Crystal, Space group, System, measured, Method, Result
monoclinic FrBa2NpO6, "P2_1, monoclinic", treated as non-magnetic, -, DFT-r2SCAN, V/N 19.1 A^3/atom
trigonal Gd2NH3, "P-3m1, trigonal", -, -, DFT-r2SCAN, volumetric mass density 8.42 g/cc; formation energy with respect to competing phases -8 meV/atom; cohesive energy 4.36 eV/atom; DOS at the Fermi level 0.02 per eV per atom
cubic Cs2LuRe(CN)6, "Fm-3m, cubic", -, -, DFT-r2SCAN, net magnetization 0.00 Bohr magnetons per atom
trigonal Li7Sn2, "P-3m1, trigonal", -, -, the RPA on formation and cohesion (on PBEsol's orbitals), RPA cohesive energy 2.24 eV/atom
tetragonal Tl2AgCuTe2, "P-4m2, tetragonal", -, -, DFT-r2SCAN, net magnetization 0.00 Bohr magnetons per atom
Cs2MnF5, Cmc21, -, -, r²SCAN+U+rVV10, volumetric mass density 4.12 g/cc; formation energy with respect to competing phases 27 meV/atom
monoclinic Cu2(AsO4)Br, "P2_1/m, monoclinic", -, -, r²SCAN+rVV10, largest atomic magnetic moment 0.66 μB; magnetisation μ0M 0.00 T; energy of the lowest non-ferromagnetic order relative to the ferromagnetic state -3 meV per magnetic atom
orthorhombic Na4HgAs2, "I2_12_12_1, orthorhombic", -, -, r²SCAN+rVV10, volumetric mass density 4.59 g/cc; formation energy with respect to competing phases 58 meV/atom; cohesive energy 2.07 eV/atom; DOS at the Fermi level 0.00 per eV per atom
cubic LaAg3O4, "Pm-3n, cubic", -, -, DFT-r2SCAN, computed Eg 0.00 eV
orthorhombic Cs2AgTaS4, "Fddd, orthorhombic", -, volume = 32.40 Å³/atom (diffraction), DFT-PBE, V/N 34.6 A^3/atom
rhombohedral KRhO2, "R-3m, rhombohedral", -, -, DFT-HSE06, computed Eg 3.27 eV
Li3LaP2, P-3m1, -, -, DFT-r2SCAN, enthalpy of formation -1.16 eV/atom
Ra2LaPaO6, Fm-3m, -, -, DFT-HSE06, computed direct band gap 4.89 eV
Hf3B5C, P-62m, -, -, DFT-r2SCAN, volumetric mass density 11.48 g/cc; formation energy with respect to competing phases 202 meV/atom; cohesive energy 7.22 eV/atom; DOS at the Fermi level 0.21 per eV per atom
LiZnPS4, I-4, -, volume = 20.96 Å³/atom (diffraction), DFT-PBE, V/N 22.0 A^3/atom
orthorhombic iron antimonate, "Pnc2, orthorhombic", -, -, r²SCAN+rVV10, V/N 10.8 A^3/atom
orthorhombic PmNiO3, "Pnma, orthorhombic", -, -, r²SCAN+U, V/N 11.1 A^3/atom
trigonal NeTl2Ca3O4, "P-3m1, trigonal", -, -, DFT-HSE06, computed direct band gap 3.00 eV
monoclinic NaRuAsO6, "C2, monoclinic", -, -, DFT-r2SCAN, net magnetization 0.00 Bohr magnetons per atom
Li2PaSe3, Immm, -, -, r²SCAN+rVV10, computed direct band gap 0.75 eV
tetragonal Li4TiS4, "P4_2/nmc, tetragonal", -, -, r²SCAN+rVV10, volumetric mass density 1.90 g/cc; formation energy with respect to competing phases 52 meV/atom; cohesive energy 4.13 eV/atom
tetragonal Hf2Ni2PbBi, "I-42d, tetragonal", -, -, DFT-r2SCAN, V/N 19.7 A^3/atom
cubic rubidium hexaiodostannate, "Fm-3m, cubic", -, -, DFT-HSE06, computed direct band gap 0.68 eV
Tl4OBr2, C2/m, -, -, r²SCAN+rVV10, volumetric mass density 8.36 g/cc; formation energy with respect to competing phases 101 meV/atom; cohesive energy 2.91 eV/atom